HSE06 run on Si2N2O glass, Ni_Si defect (remark: this method missed its lab check in oxides; a learned potential made the glass) finished: standard deviation over sites of the vertical level above valence band (charge -1 to 0) = 0.67 eV
r2SCAN + spin-orbit coupling run on CuMnIn2Se4 (I-42m) finished: orbital moments (spins along c, Mn) = 0.025 μB, orbital moments (spins along a, Mn) = 0.016 μB
r2SCAN with HSE06 band edges run on B6 Hf1 O18 Sr7 (R-3), Nb_Hf defect, at the allowed chemical potentials that minimize its formation energy finished: formation energy with Fermi level in mid gap = 0.05 eV
r2SCAN+rVV10 run on Cl4 Os1 (Cmmm) finished: field gradient Vzz (Os) = 4.91 ×10²¹ V/m², field gradient's asymmetry (Os) = 0.42, quadrupole coupling size (Os) = 102 MHz, highest NQR line (Os) = 52.5 MHz
r²SCAN run on Al3 Ir1 Si1 Sn1 Y3 (P-6), Mössbauer hyperfine parameters of 193Ir finished: quadrupole splitting (Ir) = 0.14 mm/s, field gradient Vzz (Ir) = 0.92 ×10²¹ V/m², field gradient's asymmetry (Ir) = 0.00
r2SCAN+U run on CsV(SO4)2 (P-3), at 300 K finished: median lifetime (heat carriers along the best direction) = 2.0 ps
r2SCAN with HSE06 band edges run on La1 O9 Ta3 (Pnma), W_Ta defect, crystallographic site 4a located at 0, 0, 0 (remark: further charges may be stable) finished: transition level above valence band (+1/0) = 3.27 eV, transition level below conduction band (+1/0) = 1.02 eV, transition level above valence band (0/-1) = 3.63 eV, transition level below conduction band (0/-1) = 0.66 eV, transition level above valence band (-1/-2) = 4.09 eV, transition level below conduction band (-1/-2) = 0.21 eV
HSE06 run on Ni2 Np1 O8 Pt1 (Cmmm) finished: calculated band gap = 0.2 eV
r2SCAN with HSE06 band edges run on maricite-type AgMgVO4, Mg_Ag defect (remark: further charges may be stable) finished: transition level below conduction band (+1/0) = 0.68 eV
HSE06 + spin-orbit coupling run on rhombohedral Bi2Se3, hole carriers finished: Seebeck coefficient at 300 K (doping 1e+21 per cm³) = 39 μV/K
r²SCAN run on Ca1 Ga2 Ir1 Ni1 (I-4m2), Mössbauer hyperfine parameters of 193Ir finished: quadrupole splitting (Ir) = 0.43 mm/s, field gradient Vzz (Ir) = 2.80 ×10²¹ V/m², field gradient's asymmetry (Ir) = 0.00
r²SCAN run on Au2GeSb (Pmmn) finished: field gradient Vzz (Au) = -7.89 ×10²¹ V/m², field gradient's asymmetry (Au) = 0.49, quadrupole coupling size (Au) = 104 MHz, highest NQR line (Au) = 54.2 MHz
r2SCAN + spin-orbit coupling run on Co2 Ni4 Zr1 (I4/mmm) finished: orbital moments (spins along c, Zr) = -0.008 μB, orbital moments (spins along a, Zr) = -0.009 μB
r²SCAN run on Cr1 Sb2 (P-1) finished: energy above hull = 159 meV/atom, cohesive energy = 2.80 eV/atom, states at Fermi level = 0.17 per eV per atom, unenhanced Sommerfeld coefficient = 1.17 mJ/(mol K²), density = 6.43 g/cm³, formation energy with spin-orbit coupling = 0.061 eV/atom [lab value: Cr1 Sb2 (Pnnm): Sommerfeld coefficient 0 mJ/(mol K²) (roughly, within experimental error, below 7 K, from the heat capacity, on a single crystal); Cr1 Sb2 (loellingite, Pnnm): density 7.25 g/cm³ (80 K)]
r²SCAN run on Au1 Ba8 Ir2 (C2/m), Mössbauer hyperfine parameters of 197Au finished: quadrupole splitting (Au) = 0.85 mm/s, field gradient Vzz (Au) = 7.85 ×10²¹ V/m², field gradient's asymmetry (Au) = 0.30
r2SCAN+rVV10 run on Tl2CaPaSe4 (P2/m) finished: cohesive energy = 4.45 eV/atom, density = 6.97 g/cm³